We ran r2SCAN on Mn2VGa (Fm-3m) and found that its volume is 13.8 Å³/atom. In experiments on it, the volume is 14.15 Å³/atom (diffraction).